DFT results

crystal; space group; case; method; result; expt.
FeScSb; P63mc, #186; collinear AFM, moments changing sign from one (0001) plane to the next; DFT-PBEsol; "lattice constant a 4.338 Å; lattice constant c 6.330 Å; density 7.165 g/cm³; mean distance to the nearest neighbour 2.624 Å"; -
NbHfF6; I4/mmm, #139; -; DFT-r2SCAN; "lattice constant a 5.854 Å; lattice constant c 8.285 Å; density 4.509 g/cm³; mean distance to the nearest neighbour 2.026 Å"; -
Ir3ZrY2; P4/mmm, #123; -1% (001) biaxial strain; DFT-r2SCAN; "lattice constant a 3.250 Å; lattice constant c 10.84 Å; density 12.27 g/cm³; mean distance to the nearest neighbour 2.864 Å; shortest distance from Zr to its first shell of neighbours 2.798 Å; longest distance from Zr to its first shell of neighbours 2.798 Å"; -
CaBeO2; I-42d, #122; +1% (001) biaxial strain; DFT-HSE06; "lattice constant a 5.063 Å; lattice constant c 6.372 Å; density 3.297 g/cm³; mean distance to the nearest neighbour 1.837 Å; shortest distance from Be to its first shell of neighbours 1.674 Å; longest distance from Be to its first shell of neighbours 1.674 Å"; -
C8H20AuF6N4P; C2/m, #12; at 1 GPa; HSE06+D3; "lattice constant a 12.12 Å; lattice constant b 6.919 Å; lattice constant c 8.420 Å; density 2.444 g/cm³; mean distance to the nearest neighbour 1.219 Å; shortest distance from Au to its first shell of neighbours 2.047 Å"; C8H20AuF6N4P (C2/m): a = 12.255, b = 7.216, c = 8.599 Å (single crystal, 90 K, single-crystal X-ray diffraction, on the paper's own axes)
MnO4; P2/m, #10; FM ordering; rev-vdW-DF2; "lattice constant a 4.190 Å; lattice constant b 2.749 Å; lattice constant c 4.581 Å; density 3.818 g/cm³; mean distance to the nearest neighbour 1.625 Å; β of the conventional cell 101.4 °"; -
V2HfC2; R-3m, #166; -; DFT-r2SCAN; "lattice constant a 3.051 Å; lattice constant c 21.55 Å; density 8.727 g/cm³; mean distance to the nearest neighbour 2.087 Å; shortest distance from V to its first shell of neighbours 2.037 Å; longest distance from V to its first shell of neighbours 2.037 Å"; -
SnTi3; Pm-3m, #221; -; DFT-r2SCAN; "lattice constant a 4.154 Å; density 6.075 g/cm³; mean distance to the nearest neighbour 2.938 Å; shortest distance from Sn to its first shell of neighbours 2.938 Å; longest distance from Sn to its first shell of neighbours 2.938 Å"; SnTi3 (P63/mmc): density = 6 g/cm³
ordered Sn0.4Ge0.6Se0.4Te0.6; R-3m, #166; -; DFT-r2SCAN; "lattice constant a 4.227 Å; lattice constant c 52.05 Å; density 6.162 g/cm³; mean distance to the nearest neighbour 2.970 Å"; -
ordered Cd0.2Mg0.2Zn0.6O; P1, #1; under uniaxial strain of -2.4% in the [010] direction; DFT-HSE06; "lattice constant a 4.735 Å; lattice constant b 5.578 Å; lattice constant c 5.767 Å; density 5.415 g/cm³; mean distance to the nearest neighbour 1.993 Å; shortest distance from O to its first shell of neighbours 1.957 Å"; -
Ni2ZnLu2; Immm, #71; under uniaxial strain of -3% in the [100] direction; DFT-r2SCAN; "lattice constant a 4.005 Å; lattice constant b 5.332 Å; lattice constant c 7.960 Å; density 10.41 g/cm³; mean distance to the nearest neighbour 2.574 Å; shortest distance from Lu to its first shell of neighbours 2.778 Å"; -
ReSnS2Se2; Pm, #6; at 4 GPa; r2SCAN+rVV10; "lattice constant a 5.361 Å; lattice constant b 3.389 Å; lattice constant c 6.615 Å; density 7.294 g/cm³; mean distance to the nearest neighbour 2.441 Å; mean distance from the Re site to its 6 nearest neighbours 2.438 Å"; -